Task: estimate the PBE+D3 result for silver iodide in Fm-3m ((001) biaxial strain, ε<sub>∥</sub> = +1.6%, ε<sub>⊥</sub> = 0).
Answer: computed band gap 0.77 eV
In the lab, unstrained AgI (P63mc) shows a band gap of 2.8 eV.

Q: What does DFT-PBE give for LiNbO3-type lithium tantalate?
A: The computed band gap is 3.71 eV.
Experimentally, it has a band gap of 4.8 eV.

Q: What does DFT-PBEsol give for TiSnBa<sub>2</sub>O<sub>6</sub> in Fm-3m (remark: doubtful)?
A: The computed band gap is 2.87 eV.

Q: What does LAK give for Sn<sub>3</sub>Ge<sub>5</sub> in Cm (shear strain of +4.5% between the [010] and [100] directions)?
A: The computed band gap is 0.00 eV.

Task: estimate the HSE06@PBE result for 1T-tin diselenide (-1.5% uniaxial deformation along [1-100]).
Answer: computed band gap 0.85 eV
In experiments on unstrained SnSe2 (P-3m1), the band gap is 1.02 eV.

Task: estimate the DFT-r2SCAN result for 2H-tin disulfide (uniaxially strained by -3.6% along [1-100], zero transverse strain).
Answer: computed band gap 1.41 eV
In the lab, unstrained SnS2 (P-3m1) shows a band gap of 2.28 eV (single crystal, 300 K, indirect, XPS and IPES).

Task: estimate the HSE06@PBE result for a two-dimensional (2D) nanosheet of GeSb<sub>2</sub>SeTe<sub>3</sub> (+4% equibiaxial in-plane strain).
Answer: computed band gap 0.75 eV

Q: What does DFT-PBEsol give for W2MoCo in Fm-3m (+1.6% uniaxial strain along [111], other dimensions held)?
A: The computed band gap is 0.00 eV.

Q: What does PBE0 give for W<sub>4</sub>S<sub>5</sub>Se<sub>3</sub> in P3m1 (under biaxial strain of -1% in the (0001) plane)?
A: The computed band gap is 1.67 eV.

Q: What does PBE0@PBE give for Ga<sub>2</sub>PbO<sub>4</sub> in Ama2?
A: The computed band gap is 5.49 eV.

Task: estimate the DFT-PBE result for AlAsO4 in P3121 (+1.6% uniaxial strain along [0001], other dimensions held).
Answer: computed band gap 3.80 eV

Task: estimate the PBEsol+U result for Ti<sub>2</sub>SnBaO<sub>6</sub> in Pmm2.
Answer: computed band gap 1.53 eV

Task: estimate the HSE06@PBE result for AlGa<sub>3</sub>N<sub>4</sub> in Cm.
Answer: computed band gap 3.48 eV
Experiment gives Al0.25Ga0.75N (alloy) an optical gap of 4.2 eV (film, nanostructure, 10 K, approximate absorption edge, waveguide layer in GaN quantum dot heterostructure, photoluminescence excitation).

Q: What does HSE06+D3(BJ) give for InGaN2 in P3m1?
A: The computed band gap is 1.31 eV.
Measurements on In0.5Ga0.5N (alloy, wurtzite, P63mc) find a band gap of 1.75 eV (film, 295 K, optical absorption).

Task: estimate the DFT-HSE06 result for PtAg<sub>2</sub>F<sub>6</sub> in P-3m1.
Answer: computed band gap 4.01 eV

Q: What does GW (G0W0 from PBE) give for ordered GaTe0.25Se0.25S0.5 in P3m1 (+1.6% biaxial strain in the (0001) plane)?
A: The computed band gap is 1.20 eV.

Q: What does optB86b-vdW give for nitinol in P4/nmm (under biaxial strain of +1% in the (001) plane)?
A: The computed band gap is 0.00 eV.
In experiments on unstrained TiNi (austenite, Pm-3m), the band gap is 0 eV (metallic, no gap).

Q: What does DFT-PBEsol give for Ni<sub>4</sub>GeSi<sub>3</sub> in R3 (under biaxial strain of +3% in the (0001) plane)?
A: The computed band gap is 0.00 eV.

Q: What does HSE06@PBE give for Zr<sub>2</sub>SrBaO<sub>6</sub> in Cmcm (under biaxial strain of +0.8% in the (001) plane)?
A: The computed band gap is 5.27 eV.

Task: estimate the DFT-PBEsol result for Sb2TiAlO6 in Pmm2 (at 5 GPa).
Answer: computed band gap 0.00 eV

Q: What does DFT (LDA) give for Fe2Co4InSi in R-3m?
A: The computed band gap is 0.00 eV.

Task: estimate the DFT-r2SCAN result for Pd<sub>2</sub>Co<sub>5</sub>Ni in P3m1.
Answer: computed band gap 0.00 eV

Q: What does rVV10 give for AlInBN<sub>3</sub> in P-3m1 (keeping the GaAlBN<sub>3</sub> lattice)?
A: The computed band gap is 0.00 eV.

Task: estimate the HSE06@PBE result for gamma-tin nitride.
Answer: computed band gap 1.55 eV
Measurements on it find a band gap of 1.6 eV (γ, spinel, direct, approximate).

Q: What does r2SCAN0 give for TiZrCa<sub>2</sub>O<sub>6</sub> in Fm-3m (keeping the Sr<sub>2</sub>ZrTiO<sub>6</sub> lattice)?
A: The computed band gap is 4.99 eV.

Task: estimate the DFT-PBE result for CdHgSTe in R3m (under biaxial strain of -0.75% in the (10-10) plane).
Answer: computed band gap 0.00 eV

Q: What does PBE+D3(BJ) give for MoSSe in P-6m2?
A: The computed band gap is 0.68 eV.
Experiment gives MoSSe (P3m1) a band gap of 1.96 eV (film, 1 layer, 13 K, scanning tunnelling spectroscopy).

Task: estimate the DFT-PBE result for Sb<sub>3</sub>As in R-3m ((0001) biaxial strain, ε<sub>∥</sub> = +3%, ε<sub>⊥</sub> = 0).
Answer: computed band gap 0.00 eV

Task: estimate the HSE06@PBE result for Mo<sub>2</sub>Se<sub>3</sub>Te in P3m1.
Answer: computed band gap 1.15 eV
As measured, Mo2Se3Te (alloy, P63/mmc) has an optical gap of 1.42 eV (1 layer, photoluminescence peak).

Q: What does DFT-PBE give for TeSe<sub>2</sub> in P4<sub>3</sub>2<sub>1</sub>2 ((110) biaxial strain, ε<sub>∥</sub> = +2%, ε<sub>⊥</sub> = 0)?
A: The computed band gap is 0.60 eV.

Task: estimate the GLLB-SC result for α-quartz germanium dioxide in P3<sub>2</sub>21.
Answer: computed band gap 6.28 eV
As measured, it has a band gap of 6.6 eV (hexagonal, quartz type).

Q: What does DFT-PBEsol give for Al<sub>2</sub>GaP<sub>2</sub>As in P3m1?
A: The computed band gap is 1.32 eV.